CdFeOTe (Cmmm) by r2SCAN => D(E) averaged from about 0.4 eV below to about 0.4 eV above E$_{F}$ 0.392 states/eV per atom, largest local magnetic moment (spin contribution) 3.109 Bohr magnetons
L12 Pt$_{3}$In by r2SCAN => volumetric mass density 17.91 g/cm3, nearest-neighbor distance averaged over all atoms 2.842 angstrom, cell length a 4.019 angstrom, mean distance between the indium site and the 12 closest atoms 2.842 angstrom [observed: density 18.33 g/cm³ (yixunite, given as specific gravity), a = 3.99 Å (Cu3Au type)]
ordered TiSi$_{0.75}$Ge$_{0.25}$ (P2/m, #10), +1.2% biaxial strain in the (001) plane by PBEsol => D(E) averaged from about 0.2 eV below to about 0.2 eV above E$_{F}$ 0.516 states/eV per atom, strain energy 1.882 meV per atom, mean biaxial stress (tension positive) 2.079 GPa
Fe3 Mn1 (P2/m, #10) by MACE-MPA-0 (machine-learned potential) => G$_{Hill}$ 80.95 GPa, isotropic Young's modulus in the Voigt–Reuss–Hill (VRH) scheme 197.4 GPa, Poisson's ratio ν$_{H}$ in the Hill approximation 0.219, longitudinal sound velocity v$_{l}$ (polycrystalline) 5.261 km s⁻¹, isotropic aggregate V$_{S}$ 3.155 km s⁻¹, θ$_{D}$^el 462.3 K
cubic BaSnO3 (Pm-3m) by PBEsol => ΔH$_{f}$ -2.2 eV atom⁻¹
FePd (P63/mmc) by LDA => D(E) averaged from about 0.2 eV below to about 0.2 eV above E$_{F}$ 0.769 states/eV per atom, ⟨v$_{F}$⟩ 3.783 10⁵ m/s, near-E$_{F}$ spin polarization -60.34 %, largest local magnetic moment (spin contribution) 2.754 Bohr magnetons [observed: FePd (CuAuI type, P4/mmm): ordered moment 2.85 μB (for Fe)]
F6 Ge1 K1 Na1 (F-43m, #216) by PBEsol => calculated energy band gap 6.0 eV
MgAu2SiS4 (Pmn21) by LDA => ΔH$_{f}$ -0.6 eV atom⁻¹
ordered Zr$_{0.5}$Ti$_{0.5}$Se$_{2}$ (P2/m, #10) by PBE+D3(BJ) => D(E) averaged from about 0.2 eV below to about 0.2 eV above E$_{F}$ 0.217 states/eV per atom
Ga2AlP3 (P3m1), -1% uniaxial strain along [0001] by PBEsol => cell volume per atom 20 A^3/atom
ordered Sc$_{0.75}$In$_{0.25}$N (C2/m, #12), -2% biaxial strain in the (001) plane by PBE => directionally averaged hole effective mass (harmonic mean) 0.613 m₀, strain energy 12.57 meV per atom, mean biaxial stress (tension positive) -8.611 GPa
hexagonal YAlO$_{3}$ (P6$_{3}$/mmc, #194) by PBE => cell volume per atom 12 A^3/atom [observed: volume 12.34 Å³/atom (diffraction)]
C2 Si1 Ti1 (P6$_{3}$mc, #186) by HSEsol => calculated energy band gap 1.7 eV
La1 O12 Sb5 (R-3m, #166), +0.5% biaxial strain in the (0001) plane by PET-OMat-S (machine-learned potential) => cell volume per atom 15 A^3/atom [observed: unstrained La1 O12 Sb5 (R-3m): volume 13.96 Å³/atom (293 K, diffraction)]
Co1 Ni2 Si6 (Immm, #71), +1.5% biaxial strain in the (001) plane by SevenNet-0 (machine-learned potential) => cell volume per atom 13 A^3/atom
Ag2 Co1 Cu1 (P2/m, #10), on the lattice of CoNi2Cu by revPBE => net magnetic moment μ 0.3 Bohr magnetons per atom
Hf1 S6 Sn1 Zr1, 2D sheet, +1.2% biaxial strain in its plane by r2SCAN => conduction band minimum below the vacuum level 6.0 eV
Hf3GeO8 (P-43m) by vdW-DF => CBM effective mass 1.56 m₀
O3 Sr1 Ti1 (P6$_{3}$/mmc, #194) by revPBE => ΔH$_{f}$ -3.1 eV atom⁻¹ [observed: O3 Sr1 Ti1 (Pm-3m): formation enthalpy -3.477 eV/atom (298 K)]
InGa3P4 (R3m), +2.4% uniaxial strain along [1-100], other dimensions held by LDA => CBM effective mass 0.10 m₀
As5 In6 P1 (P3m1, #156), +1.2% biaxial strain in the (0001) plane by PBEsol => wavenumber of the lowest-lying optical phonon at the Brillouin zone centre (negative if imaginary) 27.93 cm-1
Co2 Pd1 Pt1 (Pmmm, #47) by PBEsol => cell volume per atom 13 A^3/atom
La2YLuO6 (P3m1), -2% biaxial strain in the (0001) plane by PBEsol => cell volume per atom 14 A^3/atom
beta-Fe$_{2}$PO$_{5}$, +1% biaxial strain in the (001) plane by PBEsol => strain along the (001) plane normal -1.168 %